Q: What does rev-vdW-DF2 give for the (100) surface plane of MgAuZn2 (space group I-4m2, tetragonal) (6.1 Å film)?
A: The calculated band gap is 0.0 eV.

Task: estimate the HSE06 result for the neutral selenium vacancy (V_Se) (site 2 of 3) in W3MoSe3Te5 (space group Cm, monoclinic) (24-atom cell).
Answer: calculated widest gap near the Fermi level 0.688 eV and calculated gap between filled and empty levels 0.688 eV

Q: What does PBEsol give for an iron dopant on a magnesium site (Fe_Mg) in MgSc3S (space group Pm-3m, cubic) (1 in 8)?
A: The spin polarisation near the Fermi level is -3.15 %, the net spin moment of the cell is 1.307 μB and the largest spin moment on one atom is 2.179 μB.

Q: What does PBEsol give for Zr3Ti2TaN6 (space group C2/m, monoclinic)?
A: The formation energy is -1.8 eV/atom.

Q: What does LDA give for a bismuth dopant on a selenium site (Bi_Se) (site 2 of 2) in ordered In0.5Al0.5Se (space group Cc, monoclinic) (1 in 16) (remark: doubtful: it includes the strain energy of another functional's geometry)?
A: The substitution energy is 2.2 eV.

Q: What does r2SCAN+rVV10 give for a free-standing 2D crystal of HfSnS4 (space group C2/c, monoclinic) (1 layer)?
A: The mean electron effective mass is 0.47 m_e.

Task: estimate the PBEsol result for the (100) surface plane of Mg2ZnO3 (space group Cmc21, orthorhombic) (14.7 Å film).
Answer: surface energy 1.4 J/m2

As measured, FeSi2 (Cmce) has a work function of 4.7 eV (film, ultraviolet photoelectron spectroscopy).
Task: estimate the r2SCAN+rVV10 result for the (110) surface plane of fluorite-type FeSi2 (3.8 Å film).
Answer: work function 4.8 eV